Calculated properties

Compound	Symmetry	Functional	Remark	Result	lab value
Pd(001) on LiGaO2(010) (β-NaFeO2 structure)	-	r²SCAN+rVV10	this method failed a lab check: a work of adhesion's change between two substrates	separation work 1.52 J/m²; min(W_sep, 2γ_metal) 1.52 J/m²; θc 106 deg	-
HfW/a-Al2O3 gate stack	-	r2SCAN	a learned potential made the glass; this method failed a lab check: effective work function on HfO₂	effective work function (EWF) 3.789 eV	-
rhombohedral Al2O3(01-12) covered by NdAlO3(0001)	-	r²SCAN+rVV10	-	ideal work of separation (W_sep) 2.00 J/m²; minimum atom–atom distance between film and substrate 1.85 Å; interface dipole potential -1.57 eV	-
orthorhombic BaTiO3(010) covered by ZnSnP2(110)	-	r²SCAN+rVV10	-	ideal work of separation (W_sep) 1.14 J/m²; minimum atom–atom distance between film and substrate 2.08 Å; interface dipole potential 1.84 eV	-
LaRu2 on ZnO(10-10)	-	r²SCAN with HSE06 band edges	this method failed its lab check	Schottky barrier to the conduction band -0.47 eV; Schottky barrier to the valence band 2.97 eV	-
ZrS3/Cu2WS4 bilayer	-	HSE06 with r²SCAN's spin-orbit shift	-	calculated band gap of Cu2WS4 2.485 eV; calculated band gap of ZrS3 2.013 eV	-
Cu(111) on top of delafossite-type CuAlO2(01−12)	-	r²SCAN+rVV10	this method failed a lab check: a work of adhesion's change between two substrates	separation work 1.11 J/m²; min(W_sep, 2γ_metal) 1.11 J/m²; θc 114 deg	-
Pd(001) on top of Al-terminated 211 MAX-type Ti2AlN(0001)	-	r²SCAN+rVV10	this method failed its lab check	separation work 5.16 J/m²; min(W_sep, 2γ_metal) 4.20 J/m²; θc 0 deg	-
P63/mmc Ru(0001) on P63/mmc Ti3Al(0001)	-	r²SCAN+rVV10	-	ideal work of separation (W_sep) 5.58 J/m²; minimum atom–atom distance between film and substrate 2.35 Å; work function difference (Ru minus Ti3Al) 0.71 eV	-
tetragonal Ag1 Ga1 S2	I-42d	r²SCAN+rVV10	-	calculated bandgap including spin-orbit coupling 1.56 eV	band gap 2.65 eV
In2Ge2O7(010) covered by TmAu(111)	-	r²SCAN+rVV10	-	minimum atom–atom distance between film and substrate 2.04 Å; interface dipole potential -1.60 eV	-
Nb(110) covered by monoclinic Al2O3(100)	-	r²SCAN+rVV10	this method missed its lab check	out-of-plane static dielectric constant of the film 8.10	-
La2SiO5(010) covered by RuO2(110)	-	r²SCAN+rVV10	-	minimum atom–atom distance between film and substrate 1.96 Å; interface dipole potential 0.80 eV	-
a-Tm0.9Ba0.1O1.45 on 4H-SiC	-	r²SCAN with hybrid band edges	a learned potential made the glass; this method failed a lab check: barrier for electrons; 4f levels left out	electron tunneling barrier 0.057 eV	-
Pm-3n W(110) on I-43d Bi4Ge3O12(110)	-	r²SCAN+rVV10	-	minimum atom–atom distance between film and substrate 1.77 Å; interface dipole potential 0.66 eV	-
P63/mmc Cd(0001) on P-3m1 HfS2(0001)	-	r²SCAN+rVV10	this method failed a lab check: work of separation	ideal work of separation (W_sep) 0.49 J/m²	-
La/BP(001)	-	r2SCAN	-	specific interfacial energy -1.56 J/m²	-
In/Ga2AsP(110)	-	r2SCAN	-	specific interfacial energy 0.32 J/m²	-
Lu3Si5/Si(110), with interfacial Pt	-	r²SCAN with HSE06 band edges	this method failed its lab check	Schottky barrier to the conduction band 0.65 eV; Schottky barrier to the valence band 0.47 eV	-
InGaN2(010) [wurtzite (10-10)] covered by Ru(10-11)	-	r²SCAN+rVV10	-	minimum atom–atom distance between film and substrate 2.09 Å; interface dipole potential 0.94 eV	-
In0.3125Ga0.6875As0.4375P0.5625/In0.3125Al0.6875As0.25P0.75 interface, pseudomorphic on GaAs(110)	-	HSE06 + SOC	-	CBO (In0.3125Al0.6875As0.25P0.75 relative to In0.3125Ga0.6875As0.4375P0.5625) 0.053 eV; VBO (In0.3125Ga0.6875As0.4375P0.5625 relative to In0.3125Al0.6875As0.25P0.75) 0.466 eV; calculated band gap of In0.3125Ga0.6875As0.4375P0.5625 1.558 eV; calculated band gap of In0.3125Al0.6875As0.25P0.75 2.077 eV	-
TiAl(101) covered by tetragonal HfO2(100) (distorted by relaxation)	-	r²SCAN+rVV10	this method missed its lab check	bulk-crystal DC dielectric constant of the film material in the thickness direction 89.9; electronic contribution to the film material's bulk dielectric constant along the normal 4.92	-
P42/nmc HfO2(101) on P-3m1 Ge2Sb2Te5(0001)	-	r²SCAN+rVV10 with HSE06 band edges	-	VBO (HfO2 relative to Ge2Sb2Te5) -3.38 eV; CBO (HfO2 relative to Ge2Sb2Te5) 2.59 eV	-
P4/nmm ZrS(001) on P-4m2 AlGaAs2(001) [zincblende (100)]	-	r²SCAN+rVV10	-	minimum atom–atom distance between film and substrate 2.71 Å; interface dipole potential -1.49 eV	-